First-principles data

Q: What does QSGW give for delafossite YCuO2 (space group R-3m)?
A: The calculated band gap is 5.32 eV.
In experiments on YCuO2 (phase not stated), the optical gap is 3.5 eV.

Task: estimate the HSE result for Ti₄CdAg (space group Pmmn, no. 59).
Answer: calculated band gap 0.00 eV

Q: What does MACE-MPA-0 (machine-learned potential) give for K₂AgAuSe₂ (space group P6̄m2, no. 187)?
A: The formation energy is -0.69 eV per atom.

Q: What does DFT-LDA give for MnAlSn (space group P4/nmm) (spins parallel)?
A: The largest spin moment on one atom is 1.532 μB.

Q: What does BEEF-vdW give for ZrScC₄ (space group P6/mmm, no. 191)?
A: The volume is 8.9 Å³ per atom.

Task: estimate the DFT-LDA result for PuGa (space group Pm3̄m, no. 221).
Answer: net magnetic moment 2.73 μB per atom

Q: What does MACE-MPA-0 (machine-learned potential) give for Mn3Zn11 (space group Immm)?
A: The shear modulus (Hill average) is 37.01 GPa, the Young's modulus (Hill average) is 95.58 GPa, the Poisson's ratio (Hill average) is 0.291, the longitudinal speed of sound in a polycrystal is 4.231 km/s, the transverse speed of sound in a polycrystal is 2.296 km/s and the elastic Debye temperature is 309.7 K.

Task: estimate the GGA-PBEsol result for BaSr₂SnO (space group P4/mmm, no. 123).
Answer: shear modulus (Hill average) 33.41 GPa, Young's modulus (Hill average) 80.66 GPa, elastic constant C11 83.98 GPa, elastic constant C12 31.13 GPa, elastic constant C13 22.04 GPa and elastic constant C33 94.58 GPa

Task: estimate the MACE-MPA-0 (machine-learned potential) result for ScMn2Al4 (space group I4/mmm).
Answer: lowest optical phonon at the zone centre (negative if imaginary) 151.2 cm⁻¹

Q: What does SevenNet-l3i5 (machine-learned potential) give for Y₃AuZn₂Al₃ (space group P6̄2m, no. 189)?
A: The elastic constant C44 is 29.15 GPa, the Poisson's ratio (Hill average) is 0.364, the longitudinal speed of sound in a polycrystal is 4.075 km/s, the transverse speed of sound in a polycrystal is 1.881 km/s and the elastic Debye temperature is 230.2 K.

Task: estimate the r²SCAN result for YGaSnSi (space group P4/mmm, no. 123) (+2% equibiaxial strain in (110)).
Answer: volume 21.8 Å³ per atom

Q: What does r²SCAN+D3(BJ) give for C₈H₂₆Al₂N₄ (space group P1̄, no. 2) (P = 1.5 GPa)?
A: The volume is 7.4 Å³ per atom.

Q: What does vdW-DF3-opt1 give for pyrite-type SiO2 (space group Pa-3)?
A: The volume is 7.4 Å³ per atom.
In experiments on SiO2 (P3221), the volume is 13.03 Å³/atom (diffraction).

Task: estimate the HSE result for K₂Sb₂SSe₃ (space group P1, no. 1) (P = 4 GPa).
Answer: lattice constant a 6.040 Å, lattice constant b 6.199 Å, lattice constant c 6.996 Å, density 4.530 g/cm³, mean distance to the nearest neighbour 2.655 Å and shortest distance from Sb to its first shell of neighbours 2.419 Å

Q: What does r²SCAN+rVV10 give for Mo₃Rh₄Co (space group Cmm2, no. 35)?
A: The density of states within about 0.2 eV of the Fermi level is 1.025 states/eV per atom.

Q: What does GGA-PBEsol give for TaNbC2 (space group P-6m2) (at 5 GPa)?
A: The lowest optical phonon at the zone centre (negative if imaginary) is 165.5 cm⁻¹.

Q: What does r²SCAN+D3(BJ) give for laitakarite (Bi₄Se₃) (-1% equibiaxial strain in (101̄0))?
A: The energy relative to the unstrained cell is 1.204 meV/atom and the mean in-plane stress, positive in tension is -0.625 GPa.

Task: estimate the DFT-LDA result for SrCrF6 (space group Fm-3m).
Answer: density of states within about 0.2 eV of the Fermi level 0.966 states/eV per atom, spin polarisation near the Fermi level 100 % and largest spin moment on one atom 1.566 μB

Q: What does vdW-DF-cx give for IrWO₄ (space group I4₁md, no. 109)?
A: The density of states within about 0.4 eV of the Fermi level is 0.461 states/eV per atom.

Q: What does HSE give for Au₃Ag₄Co₂In₃ (space group P3m1, no. 156)?
A: The net magnetic moment is 0.31 μB per atom.

Q: What does HSE give for Co₇Ga₃ (space group C2/m, no. 12) (remark: doubtful)?
A: The volume is 12.4 Å³ per atom.

Task: estimate the r²SCAN result for Zr₂HgAl (space group P4/mmm, no. 123).
Answer: lattice constant a 3.056 Å, lattice constant c 8.613 Å, density 8.463 g/cm³ and mean distance to the nearest neighbour 2.985 Å

Task: estimate the SG4 result for Hf2OsIn (space group P4/mmm) (remark: without LO-TO splitting).
Answer: highest zone-center phonon frequency 161 cm⁻¹

Task: estimate the HSE06+D3 result for C₁₂H₈O₂S (space group C2/c, no. 15) (P = 0.5 GPa).
Answer: volume 10.1 Å³ per atom
As measured, C12H8O2S (C2/c) at ambient pressure has a volume of 10.61 Å³/atom (173 K, diffraction).

Task: estimate the GGA-PBEsol result for Ba₇Y₃O₂ (space group Cmmm, no. 65).
Answer: formation energy -0.64 eV per atom

Task: estimate the rev-vdW-DF2 result for PICl₆ (space group P4̄2₁m, no. 113) (P = 4 GPa).
Answer: volume 24.6 Å³ per atom

Q: What does PET-OMAD-S (machine-learned potential) give for Ag₂CdSiSe₂Te₂ (space group Fmm2, no. 42)?
A: The formation energy is -0.20 eV per atom.

Q: What does PET-OMat-S (machine-learned potential) give for Hf₄C₂AsS (space group P6̄m2, no. 187)?
A: The bulk modulus is 168 GPa.

Task: estimate the DFT-LDA result for Sc₅Ag₄Zn (space group P4/mmm, no. 123) (-4.5% strain applied along the [110] axis).
Answer: density of states within about 0.2 eV of the Fermi level 0.950 states/eV per atom

Task: estimate the GGA-PBEsol result for K₂GaBSe₄ (space group Ama2, no. 40).
Answer: formation energy -0.68 eV per atom

Task: estimate the HSE result for Cu₄Fe₃Ni (space group P4̄m2, no. 115).
Answer: calculated band gap 0.00 eV

Q: What does rSCAN give for B₇P₄Sb₃ (space group R3m, no. 160) (remark: doubtful: the gap is so narrow that the bands may be inverted)?
A: The hole mass (harmonic mean over directions) is 0.302 m_e.